r²SCAN+SOC run on LaPd2Y (Amm2, #38) finished: near-Fermi-level density of states (DOS, window half-width ≈ 0.2 eV) = 0.637 states/eV per atom, mean magnitude of the group velocity on the Fermi surface = 4.566 10⁵ m/s
SOGGA11 run on As4Ca4HgZn3 (P1, #1) finished: atomic volume = 25.0 Å³ per atom
PBEsol run on YIn2ScO6 (P1) finished: θD^el = 449.1 K
MACE-MPA-0 (machine-learned potential) run on zinc tin phosphide (P-4m2, #115), (001) plane strained biaxially by -2% finished: strain energy = 5.984 meV/atom, average in-plane normal stress (+ tensile, − compressive) = -2.054 GPa
HSEsol run on TiAl3-type Pt3V finished: frequency of the lowest Γ-point optical mode (negative values denote imaginary frequencies) = 110.1 1/cm
WC run on barium yttrium tantalate (C2/m, #12) finished: theoretical electronic band gap = 3.46 eV; vs experimental value: Ba2YTaO6 (Fm-3m): band gap = 4.6 eV (powder, diffuse reflectance)
AM05 run on NbPtTi2 (Fm-3m, #225) finished: formation energy = -0.56 eV atom⁻¹
HSE06+D3 run on Cl2PtS2 (C2/m, #12), ε_[010] = +1.6%, uniaxial finished: atomic volume = 21.3 Å³ per atom
LDA run on BCu3Mg (Pm-3m, #221) finished: bulk modulus = 137 GPa
HSE06 run on Cl5InK2 (C2, #5) finished: theoretical density = 2.129 g/cm^3, mean distance to the closest neighbouring atom = 2.640 Å, unit-cell edge length a = 13.51 Å, b-axis lattice constant = 6.300 Å, cell length c = 8.210 Å, conventional unit cell angle β = 124.3 °
LDA run on Lu2Sn (P6_3/mmc, #194) finished: near-Fermi-level density of states (DOS, window half-width ≈ 0.2 eV) = 1.270 states/eV per atom
B3LYP run on 4H-SnS2 (P63mc), +3.6% shear strain between [0001] and [1-100] finished: theoretical minimum direct energy gap = 2.997 eV; vs experimental value: unstrained SnS2 (CdI2 type (C6), P-3m1): smallest direct gap = 2.88 eV (direct transition, optical absorption)
LDA run on TiPtAl (P63/mmc) finished: near-Fermi-level density of states (DOS, window half-width ≈ 0.2 eV) = 0.730 states/eV per atom
r²SCAN+SOC run on Cu2NiP4PtSr4 (Imm2, #44), (001) plane strained biaxially by +1% finished: strain energy = 1.842 meV/atom, average in-plane normal stress (+ tensile, − compressive) = 1.473 GPa
PBEsol run on Cd3PbSeTe3 (Pmm2, #25) (remark: doubtful) finished: hole eff. mass (directional harmonic avg.) = 0.850 m_0
r2SCAN run on Cu2TiTe3 (Imm2) finished: hole eff. mass (directional harmonic avg.) = 0.499 m_0